Task: estimate the DFT (PBEsol) result for ordered CdS0.6Se0.4 [I-4m2].
Answer: lattice parameter along the a axis 4.195 Å, unit-cell edge length c 29.57 Å, D_calc 5.209 g/cm³ and average nearest-neighbour interatomic distance 2.558 Å

Q: What does DFT (PBE) give for Sn5SSeTe3 [I4mm] (+1% biaxial strain in the (110) plane)?
A: The lattice parameter along the a axis is 4.450 Å, the unit-cell edge length c is 31.68 Å, the D_calc is 5.755 g/cm³, the average nearest-neighbour interatomic distance is 2.929 Å, the minimum first-shell distance around Se is 2.802 Å and the d_max from Se to its first coordination shell is 3.401 Å.

Task: estimate the r2SCAN meta-GGA result for β-NaS.
Answer: lattice parameter along the a axis 4.443 Å, unit-cell edge length c 10.18 Å, D_calc 2.101 g/cm³, average nearest-neighbour interatomic distance 2.510 Å and min. NN distance for Na 2.782 Å
When it is measured, a = 4.494, c = 10.228 Å (β, Li2O2 type, X-ray diffraction) and the density is 2.05 g/cm³ (β, Li2O2 type).

Q: What does DFT (PBEsol) give for ordered Hg0.5Zn0.5Se [P3m1] (+2.4% uniaxial strain along [1-100])?
A: The lattice parameter along the a axis is 4.207 Å, the unit-cell edge length c is 20.48 Å, the D_calc is 6.849 g/cm³, the average nearest-neighbour interatomic distance is 2.510 Å, the minimum first-shell distance around Zn is 2.430 Å and the d_max from Zn to its first coordination shell is 2.533 Å.

Task: estimate the rev-vdW-DF2 result for GeBi4Te7 [P-3m1] (+0.5% biaxial strain in the (0001) plane).
Answer: lattice parameter along the a axis 4.410 Å, unit-cell edge length c 23.81 Å, D_calc 7.462 g/cm³, average nearest-neighbour interatomic distance 3.086 Å, minimum first-shell distance around Ge 3.028 Å and d_max from Ge to its first coordination shell 3.028 Å
As measured, unstrained GeBi4Te7 (P-3m1) has a = 4.36, c = 23.92 Å (powder XRD). As measured, unstrained GeBi4Te7 (trigonal, P-3m1) has a density of 7.638 g/cm³ (calculated from X-ray cell).

Task: estimate the DFT (PBEsol) result for Cd3Hg3SeTe5 [Cm].
Answer: lattice parameter along the a axis 23.62 Å, unit-cell edge length b 4.571 Å, unit-cell edge length c 7.882 Å, D_calc 6.848 g/cm³, average nearest-neighbour interatomic distance 2.760 Å and angle between the a and c axes of the conventional cell 109.3 °

Task: estimate the DFT (PBEsol) result for CaF2 [Fm-3m] (at 2.5 GPa).
Answer: lattice parameter along the a axis 5.378 Å, D_calc 3.334 g/cm³, average nearest-neighbour interatomic distance 2.329 Å and min. NN distance for Ca 2.329 Å
Measurements on CaF2 (CaF2 type, Fm-3m) at ambient pressure find a density of 3.18 g/cm³. Measurements on CaF2 (cubic, Fm-3m) at ambient pressure find a = 5.46 Å.

Q: What does PBE+D3(BJ) give for NbWS4 [P-6m2] (-1% uniaxial strain along [11-20])?
A: The lattice parameter along the a axis is 3.222 Å, the unit-cell edge length c is 12.00 Å, the D_calc is 6.270 g/cm³, the average nearest-neighbour interatomic distance is 2.430 Å, the minimum first-shell distance around Nb is 2.445 Å and the d_max from Nb to its first coordination shell is 2.450 Å.

Task: estimate the rev-vdW-DF2 result for PbWS2Se2 [P2/m] (-0.8% uniaxial strain along [001]).
Answer: lattice parameter along the a axis 5.673 Å, unit-cell edge length b 3.395 Å, unit-cell edge length c 7.219 Å, D_calc 7.383 g/cm³, average nearest-neighbour interatomic distance 2.523 Å and minimum first-shell distance around W 2.424 Å

Q: What does DFT (PBEsol) give for ZrPdNi2Si4 [Pm] (+4.5% biaxial strain in the (001) plane)?
A: The lattice parameter along the a axis is 5.685 Å, the unit-cell edge length b is 3.783 Å, the unit-cell edge length c is 10.67 Å, the D_calc is 6.244 g/cm³, the average nearest-neighbour interatomic distance is 2.388 Å and the minimum first-shell distance around Zr is 2.701 Å.

Q: What does DFT (PBEsol) give for ordered Ge2.5Si0.5N4 [R-3m]?
A: The lattice parameter along the a axis is 5.764 Å, the unit-cell edge length c is 14.10 Å, the D_calc is 6.180 g/cm³, the average nearest-neighbour interatomic distance is 1.907 Å, the minimum first-shell distance around Ge is 1.872 Å and the d_max from Ge to its first coordination shell is 1.991 Å.

Task: estimate the r2SCAN meta-GGA result for Cd2SO [P4/mmm] (+1% biaxial strain in the (110) plane).
Answer: lattice parameter along the a axis 3.652 Å, unit-cell edge length c 5.084 Å, D_calc 6.683 g/cm³, average nearest-neighbour interatomic distance 2.542 Å, minimum first-shell distance around O 2.542 Å and d_max from O to its first coordination shell 2.607 Å

Task: estimate the PBE+D3(BJ) result for AlBN2 [P-6m2] (at 4 GPa).
Answer: lattice parameter along the a axis 2.854 Å, unit-cell edge length c 6.197 Å, D_calc 2.500 g/cm³, average nearest-neighbour interatomic distance 1.648 Å, minimum first-shell distance around N 1.648 Å and d_max from N to its first coordination shell 1.648 Å

Task: estimate the DFT (PBEsol) result for Ti2RuFeO6 [R3] (at 1.5 GPa).
Answer: lattice parameter along the a axis 4.769 Å, unit-cell edge length c 14.49 Å, D_calc 6.088 g/cm³, average nearest-neighbour interatomic distance 1.930 Å, minimum first-shell distance around Ti 1.924 Å and d_max from Ti to its first coordination shell 2.054 Å

Task: estimate the DFT (PBE) result for W2MoO9 [Cmmm].
Answer: lattice parameter along the a axis 5.415 Å, unit-cell edge length b 16.24 Å, unit-cell edge length c 3.828 Å, D_calc 5.995 g/cm³, average nearest-neighbour interatomic distance 1.912 Å and minimum first-shell distance around O 1.907 Å

Task: estimate the DFT (PBEsol) result for ScMn4Al8 [I4/mmm].
Answer: lattice parameter along the a axis 8.626 Å, unit-cell edge length c 4.865 Å, D_calc 4.408 g/cm³ and average nearest-neighbour interatomic distance 2.536 Å
Experiment gives ScMn4Al8 (I4/mmm) a = 8.773, c = 5.063 Å (diffraction).

Q: What does DFT (PBEsol) give for MgZnO2 [P3m1] (at 1.5 GPa)?
A: The lattice parameter along the a axis is 3.257 Å, the unit-cell edge length c is 5.106 Å, the D_calc is 4.308 g/cm³, the average nearest-neighbour interatomic distance is 1.966 Å, the minimum first-shell distance around O is 1.957 Å and the d_max from O to its first coordination shell is 1.981 Å.

Task: estimate the DFT (PBEsol) result for CuIn2Sn2 [C2/c] (-3% uniaxial strain along [010]).
Answer: lattice parameter along the a axis 6.319 Å, unit-cell edge length b 11.44 Å, unit-cell edge length c 6.257 Å, D_calc 7.797 g/cm³, average nearest-neighbour interatomic distance 2.710 Å and minimum first-shell distance around Sn 2.687 Å

Task: estimate the r2SCAN meta-GGA result for V2GeO4F2 [Pnma] (-1% biaxial strain in the (100) plane).
Answer: lattice parameter along the a axis 9.469 Å, unit-cell edge length b 8.775 Å, unit-cell edge length c 4.875 Å, D_calc 4.535 g/cm³, average nearest-neighbour interatomic distance 1.842 Å and minimum first-shell distance around V 1.947 Å
As measured, V2GeO4F2 (Pnma) has a = 9.336, b = 8.898, c = 4.912 Å (diffraction, on the paper's own axes).

Q: What does DFT (PBEsol) give for MnSe [R-3m] (+1.5% biaxial strain in the (0001) plane)?
A: The lattice parameter along the a axis is 3.810 Å, the unit-cell edge length c is 9.022 Å, the D_calc is 5.881 g/cm³, the average nearest-neighbour interatomic distance is 2.665 Å, the minimum first-shell distance around Se is 2.665 Å and the d_max from Se to its first coordination shell is 2.665 Å.
Measurements on unstrained MnSe (Fm-3m) find a density of 5.45 g/cm³.

Q: What does r2SCAN+D3(BJ) give for W2Sn2S5Te3 [P3m1] (+0.5% biaxial strain in the (0001) plane)?
A: The lattice parameter along the a axis is 3.389 Å, the unit-cell edge length c is 27.67 Å, the D_calc is 6.927 g/cm³, the average nearest-neighbour interatomic distance is 2.692 Å, the minimum first-shell distance around Te is 2.714 Å and the d_max from Te to its first coordination shell is 3.849 Å.

Q: What does DFT (PBE) give for Hf2Zr2Cr3Fe5 [P63/mmc]?
A: The lattice parameter along the a axis is 4.943 Å and the unit-cell edge length c is 16.44 Å.

Q: What does r2SCAN meta-GGA give for GeSiO4 [P21/c]?
A: The lattice parameter along the a axis is 5.104 Å, the unit-cell edge length b is 4.309 Å, the unit-cell edge length c is 5.104 Å, the D_calc is 5.335 g/cm³, the average nearest-neighbour interatomic distance is 1.783 Å and the angle between the a and c axes of the conventional cell is 114.0 °.

Q: What does DFT (PBE) give for InGa3O6 [Cm] (+3.6% biaxial strain in the (100) plane)?
A: The lattice parameter along the a axis is 11.79 Å, the unit-cell edge length b is 3.278 Å, the unit-cell edge length c is 6.368 Å, the D_calc is 5.903 g/cm³, the average nearest-neighbour interatomic distance is 1.931 Å and the minimum first-shell distance around O is 1.838 Å.

Task: estimate the r2SCAN meta-GGA result for NaI [Fm-3m].
Answer: lattice parameter along the a axis 6.450 Å, D_calc 3.711 g/cm³ and average nearest-neighbour interatomic distance 3.225 Å
When it is measured, a = 6.46 Å (300 K) and the density is 3.6689 g/cm³ (cubic, single crystal, 300 K).

Q: What does DFT (PBEsol) give for Tl3AsS3 [R3m]?
A: The lattice parameter along the a axis is 9.446 Å, the unit-cell edge length c is 6.975 Å, the D_calc is 7.248 g/cm³, the average nearest-neighbour interatomic distance is 2.586 Å, the minimum first-shell distance around S is 2.270 Å and the d_max from S to its first coordination shell is 2.270 Å.
Measurements on Tl3AsS3 (R3m) find a = 9.57, c = 6.991 Å (diffraction) and a density of 7.1 g/cm³ (ellisite, synthetic).

Task: estimate the DFT (PBE) result for YSc2InN4 [R3m].
Answer: lattice parameter along the a axis 3.312 Å, unit-cell edge length c 31.97 Å, D_calc 5.735 g/cm³ and average nearest-neighbour interatomic distance 2.308 Å

Task: estimate the DFT (PBEsol) result for MgZnPI [P3m1] (+0.8% biaxial strain in the (0001) plane).
Answer: lattice parameter along the a axis 4.309 Å, unit-cell edge length c 6.997 Å, D_calc 3.654 g/cm³, average nearest-neighbour interatomic distance 2.450 Å, minimum first-shell distance around Zn 2.224 Å and d_max from Zn to its first coordination shell 2.224 Å

Q: What does DFT (PBEsol) give for PtSi5C5Sn [P3m1] (+1.6% uniaxial strain along [1-100])?
A: The lattice parameter along the a axis is 3.198 Å, the unit-cell edge length c is 17.00 Å, the D_calc is 5.731 g/cm³, the average nearest-neighbour interatomic distance is 1.934 Å, the minimum first-shell distance around C is 1.842 Å and the d_max from C to its first coordination shell is 2.171 Å.

Q: What does DFT (PBEsol) give for KSc2CuO4 [C2/m] (at 2 GPa)?
A: The lattice parameter along the a axis is 12.96 Å, the unit-cell edge length b is 3.201 Å, the D_calc is 4.099 g/cm³, the average nearest-neighbour interatomic distance is 1.991 Å, the minimum first-shell distance around Sc is 1.980 Å and the d_max from Sc to its first coordination shell is 2.172 Å.

Q: What does DFT (PBEsol) give for HfZr3Ti2N6 [Cm] (+0.5% biaxial strain in the (001) plane)?
A: The lattice parameter along the a axis is 10.45 Å, the unit-cell edge length b is 3.159 Å, the unit-cell edge length c is 8.879 Å, the D_calc is 7.931 g/cm³, the average nearest-neighbour interatomic distance is 2.183 Å and the minimum first-shell distance around Ti is 2.108 Å.

Task: estimate the DFT (PBEsol) result for Na3TaS4 [P-43m].
Answer: lattice parameter along the a axis 6.868 Å, D_calc 1.938 g/cm³ and average nearest-neighbour interatomic distance 2.480 Å